{"compound": "L1₁-ordered PtCu", "system": "at 3 gigapascals", "method": "r²SCAN", "lowest optical phonon at the zone centre (negative if imaginary) [cm⁻¹]": 115.4}
{"compound": "Ti₄NiPd", "space_group": "P4/mmm, No. 123", "method": "GGA-PBEsol", "remark": "without LO-TO splitting", "highest zone-center phonon frequency [cm⁻¹]": 321}
{"compound": "Rb₂PdF₃Cl", "space_group": "Amm2, No. 38", "method": "PET-MAD-S 1.6 (machine-learned potential)", "bulk modulus [GPa]": 21}
{"compound": "DyRh₂PtB", "space_group": "P4/mmm, No. 123", "method": "HSE", "lowest optical phonon at the zone centre (negative if imaginary) [cm⁻¹]": 89.26}
{"compound": "ordered AlP₀.₂As₀.₈", "space_group": "R3m, No. 160", "method": "PET-OMAD-S+D3(BJ) (machine-learned potential)", "lowest optical phonon at the zone centre (negative if imaginary) [cm⁻¹]": 48.90, "mean lattice thermal conductivity at 300 K [W/(m K)]": 44.95, "lattice thermal conductivity across the c axis at 300 K [W/(m K)]": 50.21, "mean lattice thermal conductivity at 300 K with a single isotope of each element [W/(m K)]": 44.95}
{"compound": "ordered Sr₀.₅Ca₀.₅Br", "space_group": "R-3m, No. 166", "system": "+1.5% strain applied along the [1-100] axis", "method": "HSE", "remark": "without LO-TO splitting", "highest zone-center phonon frequency [cm⁻¹]": 147}
{"compound": "CaRh₃GaGe", "space_group": "P-6m2, No. 187", "method": "DFT-LDA", "formation energy [eV per atom]": -0.7}
{"compound": "Sc₂CoAg", "space_group": "P4/mmm, No. 123", "system": "at 3 gigapascals", "method": "r²SCAN", "change in volume [%]": -3.040}
{"compound": "ordered Ta₀.₅Nb₂.₅Si₂", "space_group": "P4/m, No. 83", "method": "optB88-vdW", "density of states within about 0.4 eV of the Fermi level [states/eV per atom]": 0.577, "energy of mixing from Nb3Si2 and Ta3Si2 in the P4/mbm structure [meV/atom]": -11.84}
{"compound": "Cs₂AgBiCl₆ double perovskite", "method": "GGA-PBEsol", "remark": "without LO-TO splitting", "highest zone-center phonon frequency [cm⁻¹]": 273, "measured": "highest zone-centre phonon 282 cm⁻¹ (powder, Raman)"}
{"compound": "zircon-type ZrSiO₄", "method": "r²SCAN", "volume [Å³ per atom]": 11, "measured": "volume 10.90 Å³/atom (diffraction)"}
{"compound": "NaRb₂TlCl₆", "space_group": "R-3, No. 148", "method": "evGW@r2SCAN", "theoretical smallest direct gap [eV]": 5.432}
{"compound": "CsCl-type PdIn", "system": "under biaxial strain of +1% in the (111) plane", "method": "PET-MAD-S 1.6 (machine-learned potential)", "remark": "without LO-TO splitting", "highest zone-center phonon frequency [cm⁻¹]": 139}
{"compound": "La₂Ag₃Cu", "space_group": "Cm, No. 8", "method": "GGA-PBEsol", "remark": "without LO-TO splitting", "highest zone-center phonon frequency [cm⁻¹]": 163}
{"compound": "Sc₂CuGa", "space_group": "P4/mmm, No. 123", "method": "PET-OMAD-S (machine-learned potential)", "shear modulus (Hill average) [GPa]": 41.70, "Young's modulus (Hill average) [GPa]": 107.5, "elastic constant C11 [GPa]": 153.7, "elastic constant C12 [GPa]": 27.22, "elastic constant C13 [GPa]": 71.11, "elastic constant C33 [GPa]": 115.7}
{"compound": "WPt2", "space_group": "Immm", "system": "-0.75% uniaxial strain along [100]", "method": "r²SCAN", "volume [Å³ per atom]": 15}
{"compound": "TiReSeTe₃", "space_group": "P3m1, No. 156", "method": "r2SCAN+rVV10", "volume [Å³ per atom]": 25}
{"compound": "ordered In₀.₄Al₀.₆P", "space_group": "I-4m2, No. 119", "method": "GGA-PBEsol", "formation energy [eV per atom]": -0.4}
{"compound": "Cs2TlInI4", "space_group": "P2/m", "method": "GGA-PBEsol", "shear modulus (Hill average) [GPa]": 5.41, "Young's modulus (Hill average) [GPa]": 14.36, "Poisson's ratio (Hill average)": 0.326, "longitudinal speed of sound in a polycrystal [km/s]": 2.095, "transverse speed of sound in a polycrystal [km/s]": 1.065}
{"compound": "TiIr", "space_group": "Cmcm, No. 63", "method": "OFR2", "density of states within about 0.2 eV of the Fermi level [states/eV per atom]": 0.824}
{"compound": "Ga7PAs5Sb", "space_group": "R3m", "method": "HSE", "theoretical smallest direct gap [eV]": 0.499}
{"compound": "LaRu2Si2N", "space_group": "I4/mmm", "system": "+3% uniaxial strain along [110], other dimensions held", "method": "HSE12s", "theoretical band gap [eV]": 0.0}
{"compound": "Ti2CuAl9", "space_group": "P-3m1", "method": "HSE", "volume [Å³ per atom]": 15}
{"compound": "ordered GeS₀.₅Te₁.₅", "space_group": "Cm, No. 8", "system": "under biaxial strain of -0.8% in the (001) plane", "method": "rVV10", "remark": "without LO-TO splitting", "highest zone-center phonon frequency [cm⁻¹]": 341}